Formula & Symmetry & Case & Method & Remark & Result & experimental value \\
\hline
(100) Ge3Sb4O12 surface & I-43d, cubic & terminated by half a plane of Ge over 2 O, from the bulk band edges & DFT-r2SCAN & - & electron affinity χ 2.6 eV & - \\
(10-1) Sr5BaTe6 surface & C2/m, monoclinic & terminated by Sr5BaTe6 over Sr5BaTe6, from the bulk band edges & r2SCAN+rVV10 & - & electron affinity χ 2.6 eV & - \\
(121) SnSrO3 surface & Imma, orthorhombic & terminated by 2 O over O, from the bulk band edges & DFT-HSE06 & - & ionization energy 7.6 eV & SnSrO3 (Pnma): ionisation energy 7.923 eV (film, 11 nm, in situ UPS) \\
In2BaSe4 & Fddd, orthorhombic & Mg_In, Wyckoff site 32h, x = 0.09, y = 0.3, z = 0.25 & r2SCAN+rVV10 with HSE06 band edges & further charges may be stable & (1-/0) charge transition level above the VBM 0.56 eV; (1-/0) charge transition level below the CBM 2.11 eV & - \\